We ran SOGGA11 on CrVO4-type GaPO4 in Cmcm (with the lattice vectors of AlPO4) and found that its computed smallest direct gap is 4.347 eV. In the lab, unstrained GaPO4 (P3121) shows a band gap of 7.1 eV.
When YbWO4 in Cmmm is calculated with PBEsol+U (remark: 4f levels left out), the computed smallest direct gap is 1.091 eV.
When Cd2STe in P-4m2 is calculated with B3LYP, the computed smallest direct gap is 1.572 eV.
When ordered LiCl0.5I0.5 in I-42d ((001)-plane biaxial strain: -3%) is calculated with evGW0@PBEsol, the computed smallest direct gap is 6.914 eV.
We ran HSE06+D3(BJ) on ZrOHI in R-3m (pressure: 4 GPa) and found that its computed smallest direct gap is 3.203 eV.
We ran GGA-PBEsol on RbIrSe2 in R3m (on the lattice of KIrSe2) and found that its computed smallest direct gap is 1.078 eV.
We ran DD-RSH-CAM on BeCdSe2 in Pmc21 and found that its computed smallest direct gap is 3.016 eV.
We ran r2SCANh on Cd3ZnSe4 in Amm2 (+1.2% shear strain between [010] and [100]) and found that its computed smallest direct gap is 1.655 eV, its energy relative to the unstrained cell is 0.128 meV/atom and its shear stress is 0.127 GPa.
We ran AM05 on Ga2AlBN4 in P-42m (under +0.75% shear between [100] and [001]) and found that its computed smallest direct gap is 3.010 eV.
We ran GGA-PBEsol on HfSnO4 in Cmmm (pressure: 5 GPa) and found that its computed smallest direct gap is 2.472 eV.
When chalcopyrite ZnSiN2 (pressure: 2.5 GPa) is calculated with evGW0@PBEsol, the computed smallest direct gap is 4.885 eV.
When BiSF in P63mc is calculated with rev-vdW-DF2, the computed smallest direct gap is 1.941 eV.